Simulation summary

As measured, SrSeO4 (P21/c) has a volume of 14.52 Å³/atom (diffraction). r2SCAN meta-GGA predicts that SrSeO4 (P2_1/c) has an average volume per atom of 14.6 Å3/atom.
r2SCAN meta-GGA predicts that spinel CdSc2Se4 has an average volume per atom of 25.6 Å3/atom.
r2SCAN meta-GGA predicts that YPd2Bi (Fm-3m) has an average volume per atom of 20.5 Å3/atom.
In the lab, CaAl2O4 (P21/c) shows a volume of 12.73 Å³/atom (diffraction). r2SCAN meta-GGA gives calcium ferrite-type CaAl2O4 (Pnma) an average volume per atom of 9.4 Å3/atom.
r2SCAN meta-GGA gives AgCu2AsTe4 (I-42m) an average volume per atom of 28.0 Å3/atom.
r2SCAN meta-GGA predicts that MnPd14Sb (P4/mmm) has an average volume per atom of 15.2 Å3/atom.
HSE06 hybrid DFT gives Ca3In2O6 (Pmc2_1) an average volume per atom of 13.3 Å3/atom.
r2SCAN meta-GGA gives Ti3Cu4Al2 (P-3m1) (no spin) an average volume per atom of 13.9 Å3/atom.
r2SCAN meta-GGA gives LaCu9Zn2 (I4_1/amd) an average volume per atom of 13.9 Å3/atom.
r2SCAN meta-GGA gives YIn2Te4 (R-3m) an average volume per atom of 36.8 Å3/atom.
r2SCAN+rVV10 gives Mn5Ge3 (P6_3/mcm) an average volume per atom of 13.8 Å3/atom.
HSE06 hybrid DFT gives Pb3Mg2O8 (P63mc) an average volume per atom of 13.2 Å3/atom.
HSE06 hybrid DFT predicts that NaCr3O8 (C2/m) has an average volume per atom of 13.5 Å3/atom.
HSE06 hybrid DFT predicts that Cu2HgSiSe3S (Cm) has an average volume per atom of 21.9 Å3/atom.
r2SCAN meta-GGA predicts that Ti6Ga2C (P4/mmm) has an average volume per atom of 15.2 Å3/atom.
r2SCAN meta-GGA gives HoAl2Si2 (P-3m1) an average volume per atom of 19.7 Å3/atom.